First-principles data

compound, symmetry, observed, functional, remark, volume [Å³/atom]
Au2PdCu3, "P4/mmm, #123", -, PBEsol, -, 13.8
Ti4Ta3MoC6, "P1, #1", -, r2SCAN, -, 11.9
Cu4MnTeSe3, "Cm, #8", -, r2SCAN, -, 20.4
InGa3AsSb3, "Cm, #8", -, r2SCAN, -, 23.4
Al5P2AsSb2, "Imm2, #44", -, r2SCAN, -, 24.3
Zr2Au2In, "P42/mnm, #136", -, r2SCAN, -, 20.3
Hf6FeAs2, P-62m, -, r2SCAN, -, 18.6
Cd4ZnSSe4, R3m, -, HSE06, -, 27.1
Mo2CrRuN4, P-3m1, -, r2SCAN, -, 9.5
Cs2AlH4F, "P4/mmm, #123", -, r2SCAN, -, 20.1
WB2, "R-3m, #166", WB2 (P6/mmm): volume 8.03 Å³/atom (diffraction), PET-OMat-S (machine-learned potential), -, 9.6
LaCoN3, "C2/m, #12", -, PBEsol, -, 15.3
La4Te2SeS, "P2/m, #10", -, SOGGA, -, 28.7
Sc5Pt4Zn, "P4/mmm, #123", -, r²SCAN+rVV10, -, 17.6
CoSn8, P-62m, -, r2SCAN, -, 25.2
BaSr2O3, "Immm, #71", -, HSE06, -, 18.5
Zr4TiIn3, "I4/mmm, #139", -, r2SCAN, -, 21.5
MnFeNiGa, "F-43m, #216", -, HSE06, doubtful, 13.1
Y2TaBiO8, "I-4m2, #119", -, r2SCAN, -, 15.1
SnPbSeTe, "C2, #5", -, PET-OMat-S (machine-learned potential), -, 32.3
Zr4Rh4SbAs3, "P-43m, #215", -, GAM, -, 19.6
KGaPo2, "I4/mcm, #140", -, r2SCAN, -, 35.1
NaHg2GaO4, I-42m, -, MACE-MPA-0+D3(BJ) (machine-learned potential), -, 15.6
CuAgHgSiS4, Pc, -, PBEsol, -, 20.2